DFT results

MS2 gives B32 lithium aluminide a density of states N(E) averaged over approximately E_F ± 0.4 eV of 0.121 states/eV per atom.
PBEsol predicts that a (001)-oriented slab of SiO2 (silicon dioxide) (t ≈ 8 Å, outermost Si atoms replaced with Hf) has a VBM depth below vacuum of 2.59 eV.
PBE predicts that a (1 1 0)-oriented surface of FeCoB (Fmmm, #69) (7.1 Å thick film) has a density of states N(E) averaged over approximately E_F ± 0.2 eV of 0.733 states/eV per atom, a spin polarization around the Fermi energy of -35.57 % and a maximum local spin moment of 2.902 μ_B.
TPSS predicts that H4MnO2BrCl (Cm, #8) (remark: doubtful) has a directionally averaged hole effective mass (harmonic mean) of 1.931 m0.
PET-MAD-S 1.6 (machine-learned potential) predicts that a 2D sheet of Nb2W3S5Se5 (Cm, #8) (2 monolayers) (remark: doubtful: it includes the strain energy of another functional's geometry) has a cleavage energy E_cl of 0.02 J/m2.
Measurements on Pt (Fm-3m) find a mean surface energy of 2.28 J/m² (polycrystal). MEAM (force field) predicts that a (10-10)-oriented surface of hexagonal close-packed platinum (7.2 Å thick film) has a specific surface energy of 1.42 J/m2.
LDA predicts that a substitutional Ta impurity at the Ti site (TaTi) in TiSiO4 (titanium orthosilicate) (Cmmm, #65) (1 of 4 replaced) has a ΔE_sub of 0.82 eV.
r2SCAN gives a (1 1 1)-oriented surface of CuRu3 (Pm-3m, #221) (8.6 Å thick film) (remark: doubtful: it includes the strain energy of another functional's geometry) a specific surface energy of 2.03 J/m2.
PBEsol predicts that a (0 1 0)-oriented surface of SnGeSb2Te5 (Cm, #8) (12.2 Å thick film) has a calculated lowest direct bandgap of 0.529 eV.
PBEsol predicts that TiTa2VO8 (P2/m, #10) has a density of states N(E) averaged over approximately E_F ± 0.4 eV of 0.475 states/eV per atom, a spin polarization around the Fermi energy of 53.15 % and a maximum local spin moment of 1.843 μ_B.
PBE0@PBE predicts that Ga2AlP2As (Imm2, #44) has a calculated lowest direct bandgap of 2.975 eV.
SCAN predicts that GaAl4P5 (R3m, #160) (remark: doubtful: it includes the strain energy of another functional's geometry) has a heat of formation of -0.69 eV atom⁻¹.
PBE+D3(BJ) predicts that a substitutional P impurity at the Se site (PSe) (site 3 of 4) in In3GaSe4 (P3m1, #156) (1 of 16 replaced) (remark: doubtful: the moment doesn't fit the electron count, so bands are partly filled on this k-mesh) has a calculated highest occupied to lowest unoccupied eigenvalue gap of 0.000 eV.
LDA predicts that the (110) surface of Fe3Co2Pt (P4/mmm) (7.8 Å film) (remark: doubtful: it includes the strain energy of another functional's geometry) has a specific surface energy of 3.08 J/m2.
PBE gives a (110) film of NiAl (about 12 Å thick) a density of states N(E) averaged over approximately E_F ± 0.2 eV of 0.493 states/eV per atom.
In experiments on Ta (Im-3m), the volume is 18.06 Å³/atom (diffraction). PBEsol predicts that Ta (Im-3m) has a cell volume per atom of 17.7 Å3/atom.
revPBE+D3(BJ) predicts that a substitutional In impurity at the Sn site (InSn) (next to 2 S and 4 Se) in a sheet of Sn2GeSSe5 (16.7% In substitution) (remark: doubtful) has a work function Φ of 5.81 eV.
Measurements on ZrO2 (tetragonal, P42/nmc) find a mean surface energy of 0.9 J/m² (powder, nanostructure, surface enthalpy, nanocrystalline, area from XRD crystallite size, oxide melt solution calorimetry). r2SCAN gives a (1 0 0)-oriented surface of tetragonal zirconium dioxide (9.0 Å thick film) a specific surface energy of 1.62 J/m2.
PET-MAD-S 1.6 (machine-learned potential) gives HfZr2W3N6 (P3, #143) a transverse elastic wave velocity in the polycrystal of 3.633 km s⁻¹ and a Debye temperature from elastic constants of 530.3 K.
r²SCAN+D3(BJ) gives Sb4S3Se3 (P2/m) a cell volume per atom of 26.1 Å3/atom.
rev-vdW-DF2 gives Sn2Ge2SeS2Te (Pm, #6) a mixing energy relative to Sn2Ge2Se3Te and Sn2Ge2S3Te in the Pm structure of 9.505 meV atom⁻¹.
SevenNet-l3i5 (machine-learned potential) gives Ga3Al3As2P4 (Cm, #8) a heat of formation of -0.50 eV atom⁻¹.
PBEsol+D3 gives F substituting for O (site 3 of 3) in a sheet of SbAsO4 (1 in 16) a calculated maximum bandgap in the neighbourhood of the Fermi energy of 1.989 eV and a calculated highest occupied to lowest unoccupied eigenvalue gap of 0.699 eV.
r2SCAN gives a neutral Na vacancy in Na2MgPb (P63/mmc) (32-atom cell) an average outward breathing displacement of the defect's nearest neighbours of -0.160 Å and a displacement d_max of the most displaced host atom of 0.545 Å.
PW91 predicts that Cu substituting for Pd in PdSe2 (Pa-3) (1 in 8) (remark: doubtful: it includes the strain energy of another functional's geometry) has a ΔE_sub of 0.53 eV.
PBE gives the (110) surface of PdPt2Ni (Pmmm) (6.7 Å film) a magnetic moment of 0.48 μB per atom.
LDA (VWN) gives TaSe4 (P4/mcc, #124) a density of states N(E) averaged over approximately E_F ± 0.4 eV of 0.276 states/eV per atom.
Experimentally, CuP2 (P21/c) has a volume of 16.14 Å³/atom (diffraction). PBEsol gives CuP2 (P21/c) a cell volume per atom of 15.6 Å3/atom.
PET-OMat-S (machine-learned potential) predicts that ScVB2 (P2_1/m, #11) (remark: without LO-TO splitting) has a highest Γ-point phonon frequency of 791 cm⁻¹.
PW91 gives Ga substituting for Cd in Cd4Se3S (P-43m) (1 in 16) (remark: doubtful: it includes the strain energy of another functional's geometry) a ΔE_sub of 0.67 eV.
PBE predicts that a substitutional Zr impurity at the Hf site (ZrHf) (next to 4 N and 2 O) in Hf5N5O2 (C2/m, #12) (1 of 15 replaced) has a density of states N(E) averaged over approximately E_F ± 0.4 eV of 0.111 states/eV per atom.
AM05 predicts that a (11-20)-oriented surface of NbMoN2 (P-6m2, #187) (4.4 Å thick film) has a work function Φ of 3.72 eV.